Simulation summary

SnSi<sub>11</sub> in C222 was studied in PET-OMat-S (machine-learned potential), where its K<sub>0</sub> equals 90 GPa.
hexagonal zinc telluride in P6<sub>3</sub>mc was studied in PBEsol, where its K<sub>0</sub> equals 51 GPa. When ZnTe (F-43m) is measured, the bulk modulus is 50 GPa.
Within PBE+D3, ordered InSe<sub>0.5</sub>S<sub>0.5</sub> in R3m is found to have a K<sub>0</sub> of 28 GPa.
face-centered cubic cobalt metal was studied in PBE (remark: doubtful), where its K<sub>0</sub> equals 210 GPa. Experiment gives it a bulk modulus of 187 GPa (fcc).
Within PET-OMat-S (machine-learned potential), AgCrS2 in R3m is found to have a K<sub>0</sub> of 74 GPa.
Within SevenNet-0 (machine-learned potential), Bi4SbO4I in C2/m is found to have a K<sub>0</sub> of 33 GPa.
fcc metallic silver was studied in optB88-vdW, where its K<sub>0</sub> equals 109 GPa. In experiments on it, the bulk modulus is 101 GPa.
BaCoPtAs2 in I-4m2 was studied in MACE-MPA-0 (machine-learned potential) (remark: not the ground state), where its K<sub>0</sub> equals 54 GPa.
fluoroperovskite caesium calcium fluoride was studied in r²SCAN, where its K<sub>0</sub> equals 56 GPa. As measured, it has a bulk modulus of 50.9 GPa (from measured elastic constants).
Within PBEsol, ordered Ta<sub>0.5</sub>Nb<sub>0.5</sub>P in Imm2 is found to have a K<sub>0</sub> of 211 GPa.
Within PET-OMat-S (machine-learned potential), Ni<sub>8</sub>PtCoFe<sub>2</sub> in Amm2 is found to have a K<sub>0</sub> of 190 GPa.
PbSO<sub>4</sub> (plumbous sulfate) in Pmn2<sub>1</sub> was studied in PBEsol, where its K<sub>0</sub> equals 46 GPa. Measurements on PbSO4 (Pnma) find a bulk modulus of 59 GPa (synchrotron X-ray diffraction in a diamond anvil cell).
Zn<sub>5</sub>SSe<sub>2</sub>Te<sub>2</sub> in R3m was studied in PET-MAD-S 1.6 (machine-learned potential), where its K<sub>0</sub> equals 57 GPa.
Al<sub>3</sub>BiO<sub>6</sub> in Cm was studied in SevenNet-l3i5 (machine-learned potential), where its K<sub>0</sub> equals 98 GPa.
Within PBEsol, Sc2GaAlO6 in R3 is found to have a K<sub>0</sub> of 205 GPa.
InGa2PSb2 in I-4m2 was studied in PBEsol, where its K<sub>0</sub> equals 55 GPa.
Within PBE, zinc-blende GaAs in F-43m is found to have a K<sub>0</sub> of 61 GPa. Experimentally, it has a bulk modulus of 75 GPa (cubic).
Within SevenNet-l3i5 (machine-learned potential), In2GaAlO6 in P-6m2 is found to have a K<sub>0</sub> of 171 GPa.
In<sub>3</sub>As<sub>2</sub>Sb in I-4m2 was studied in LDA, where its K<sub>0</sub> equals 54 GPa.
AuCu3-type Pd<sub>3</sub>La was studied in PET-OMat-S (machine-learned potential), where its K<sub>0</sub> equals 107 GPa.
FeCr<sub>3</sub>O<sub>6</sub> in R3 was studied in MACE-MPA-0 (machine-learned potential), where its K<sub>0</sub> equals 135 GPa.
Within PBE, ordered Al<sub>0.5</sub>Ga<sub>0.5</sub>Bi in P4/mmm is found to have a K<sub>0</sub> of 43 GPa.
Within PET-OMat-S+D3(BJ) (machine-learned potential), ordered Ga<sub>0.5</sub>Al<sub>0.5</sub>Sb in R3m is found to have a K<sub>0</sub> of 50 GPa.
NbTaAg<sub>2</sub>O<sub>6</sub> in R-3 was studied in SevenNet-0 (machine-learned potential), where its K<sub>0</sub> equals 165 GPa.